First-principles data

Within GGA-PBEsol, N on the S site in KGdS2 in #166 (3.85% N-doped) is found to have a theoretical widest gap near the Fermi level of 1.720 eV and a theoretical gap between filled and empty levels of 0.000 eV. In experiments on KGdS2 (R-3m), the band gap is 3.76 eV (doped, band edge in photoluminescence excitation). Within HSE, a neutral Be vacancy (next to 2 S and 2 Se) in Be2Zn3SSe4 in Cm (30-atom cell) (remark: doubtful: the moment doesn't fit the electron count, so bands are partly filled on this k-mesh) is found to have a theoretical widest gap near the Fermi level of 3.054 eV, a theoretical gap between filled and empty levels of 0.000 eV, a net spin moment of the cell of 1.25 μB and a largest spin moment on one atom of 0.327 μB. W substituting for Te in TeO3 in R-3c (1 in 8) was studied in evGW0@r2SCAN, where its theoretical widest gap near the Fermi level equals 3.938 eV and its theoretical gap between filled and empty levels equals 3.938 eV. In experiments on undoped TeO3 (VF3-type rhombohedral (phase I, beta-TeO3), R-3c), the band gap is 3.25 eV (powder). Within HSE, In16P2CAs13 in Amm2 is found to have a theoretical widest gap near the Fermi level of 0.443 eV and a theoretical gap between filled and empty levels of 0.000 eV. BaMnCO3F2 in #176 was studied in HSE, where its theoretical widest gap near the Fermi level equals 5.463 eV, its theoretical gap between filled and empty levels equals 5.463 eV and its largest spin moment on one atom equals 4.352 μB. Within HSE, H-type La2Si2O7 is found to have a theoretical widest gap near the Fermi level of 6.862 eV and a theoretical gap between filled and empty levels of 6.862 eV. Within HSE, Sn3GeSi2 in Cm is found to have a theoretical widest gap near the Fermi level of 0.642 eV and a theoretical gap between filled and empty levels of 0.642 eV. Mn substituting for Sc in 2H-ScCuO2 in P63/mmc (1 in 8) was studied in rVV10+SOC, where its theoretical widest gap near the Fermi level equals 0.704 eV and its theoretical gap between filled and empty levels equals 0.000 eV. Experimentally, undoped ScCuO2 (phase not stated) has a band gap of 3.5 eV. Na4BaAs2 in #166 was studied in HSE, where its theoretical widest gap near the Fermi level equals 1.204 eV and its theoretical gap between filled and empty levels equals 1.204 eV. F on the O site (site 2 of 4) in CaMnGe2O7 in #5 (on 1 of 21 sublattice sites) was studied in r²SCAN, where its theoretical widest gap near the Fermi level equals 1.120 eV and its theoretical gap between filled and empty levels equals 1.120 eV. As substituting for N (6-fold site) in Mg5ZnN4 in Pmmn (1 in 16) was studied in SCAN, where its theoretical widest gap near the Fermi level equals 1.042 eV and its theoretical gap between filled and empty levels equals 1.042 eV. Within r2SCANh+SOC, Cd3Zn2Te5 in #119 is found to have a theoretical widest gap near the Fermi level of 1.529 eV and a theoretical gap between filled and empty levels of 1.529 eV. Experiment gives Zn0.40Cd0.60Te (alloy, F-43m) a band gap of 1.84 eV (film, 4.5 K, exciton photoluminescence plus binding energy). Within HSE, Cu on the Mg site (next to 1 S and 3 Se) in Mg2Cd3S2Se3 in #8 (on 1 of 6 sublattice sites) is found to have a theoretical widest gap near the Fermi level of 1.160 eV, a theoretical gap between filled and empty levels of 0.755 eV, a net spin moment of the cell of 1 μB and a largest spin moment on one atom of 0.485 μB. BeSe in #129 was studied in M06-SX, where its theoretical widest gap near the Fermi level equals 3.703 eV and its theoretical gap between filled and empty levels equals 3.703 eV. Experimentally, BeSe (F-43m) has a band gap of 4.2 eV. A neutral O vacancy defect (next to 1 Al and 2 Ta) in ScAlTa2O8 in #10 (supercell size: 24 atoms) was studied in r2SCAN+rVV10, where its theoretical widest gap near the Fermi level equals 2.180 eV and its theoretical gap between filled and empty levels equals 0.489 eV. Within optB86b-vdW, In on the Zn site (3-fold site) in MgZn2WO6 in #146 (on 1 of 8 sublattice sites) (remark: doubtful: the moment doesn't fit the electron count, so bands are partly filled on this k-mesh) is found to have a theoretical widest gap near the Fermi level of 2.493 eV and a theoretical gap between filled and empty levels of 0.000 eV.